DFT results

* InGaSc2Al2N6 (Cm): PET-OMat-S (machine-learned potential) Voigt–Reuss–Hill shear modulus 67.95 GPa, polycrystalline Young's modulus (Hill) 177.3 GPa, highest zone-center phonon frequency of the computed cell 700.9 cm^-1, Poisson's ratio νH in the Hill approximation 0.304, longitudinal sound speed in the polycrystalline material 7.406 km s⁻¹, speed of sound (shear waves, polycrystal) 3.926 km s⁻¹
* Cs2PbSnI4Br2 (Pmmm): SevenNet-l3i5 (machine-learned potential) Voigt–Reuss–Hill shear modulus 6.75 GPa, polycrystalline Young's modulus (Hill) 18.00 GPa, highest zone-center phonon frequency of the computed cell 112.9 cm^-1
* aluminum nitride (AlN) (Fm-3m): PET-OMAD-S (machine-learned potential) Voigt–Reuss–Hill shear modulus 222.2 GPa, polycrystalline Young's modulus (Hill) 515.2 GPa, elastic constant C11 441.1 GPa, elastic constant C12 157.6 GPa, elastic constant C44 300.2 GPa, Poisson's ratio νH in the Hill approximation 0.159 [measured: AlN (P63mc): shear modulus 130 GPa (polycrystal, ultrasonic), Young's modulus 320 GPa (ceramic, 170 W/m/K grade substrate), Poisson's ratio 0.26]
* HfSn3S4Se4 (Pm): PET-OMat-S+D3(BJ) (machine-learned potential) Voigt–Reuss–Hill shear modulus 18.23 GPa, polycrystalline Young's modulus (Hill) 46.11 GPa, Poisson's ratio νH in the Hill approximation 0.265
* TiMoNH (R3m): PET-OMat-S (machine-learned potential) Voigt–Reuss–Hill shear modulus 118.4 GPa, polycrystalline Young's modulus (Hill) 306.3 GPa, elastic constant C11 412.6 GPa, elastic constant C12 131.0 GPa, elastic constant C13 188.5 GPa, elastic constant C33 384.4 GPa
* zinc-blende Si0.5Ge0.5: r²SCAN Voigt–Reuss–Hill shear modulus 64.37 GPa, polycrystalline Young's modulus (Hill) 154.2 GPa, elastic constant C11 150.0 GPa, elastic constant C12 52.31 GPa, elastic constant C44 77.46 GPa, Poisson's ratio νH in the Hill approximation 0.197
* Fe3Ni5 (P2/m): PET-OMat-S (machine-learned potential) Voigt–Reuss–Hill shear modulus 112.0 GPa, polycrystalline Young's modulus (Hill) 292.4 GPa
* ordered Mg0.5Zn0.5In2O4 (F-43m): LDA Voigt–Reuss–Hill shear modulus 63.08 GPa, polycrystalline Young's modulus (Hill) 167.0 GPa, highest zone-center phonon frequency of the computed cell 595.7 cm^-1, ΔE_mix vs. Fd-3m MgIn2O4 and Fd-3m ZnIn2O4 -0.984 meV atom⁻¹, Poisson's ratio νH in the Hill approximation 0.324, longitudinal sound speed in the polycrystalline material 6.103 km s⁻¹